Benchmark for bixbyite-type Tm2S3

### Volume
| source | value | notes |
|---|---|---|
| PBE | 24.67 Å³/atom | calculated |
| vdW-DF3-opt2 | 24.04 Å³/atom | calculated |
| SCAN | 24.07 Å³/atom | calculated |
| r2SCAN | 24.34 Å³/atom | calculated |
| vdW-DF2 | 26.08 Å³/atom | calculated |
| PBE0 | 24.4 Å³/atom | calculated |
| BEEF-vdW | 24.91 Å³/atom | calculated |
| rev-vdW-DF2 | 24.17 Å³/atom | calculated |
| HSE06 | 24.41 Å³/atom | calculated |
| revTPSS | 24.41 Å³/atom | calculated |
| PBEsol | 23.65 Å³/atom | calculated |
| optB86b-vdW | 24.14 Å³/atom | calculated |
| PBE+D3 | 23.89 Å³/atom | calculated |
| LDA | 22.94 Å³/atom | calculated |
| expt. | 24.35 Å³/atom | diffraction |

### Lattice constant a
| source | value | notes |
|---|---|---|
| HSE06 | 12.5 Å | calculated |
| LAK | 12.6 Å | calculated |
| revPBE+D3 | 12.38 Å | calculated |
| r2SCANh | 12.48 Å | calculated |
| LDA | 12.24 Å | calculated |
| BEEF-vdW | 12.59 Å | calculated |
| PBE+D3 | 12.41 Å | calculated |
| B3LYP | 12.65 Å | calculated |
| PBE0 | 12.5 Å | calculated |
| PBE | 12.54 Å | calculated |
| r2SCAN | 12.49 Å | calculated |
| RPBE | 12.68 Å | calculated |
| PBEsol | 12.37 Å | calculated |
| revPBE | 12.64 Å | calculated |
| expt. | 12.489 Å | diffraction |
| expt. | 12.449 Å | θ, Mn2O3 type |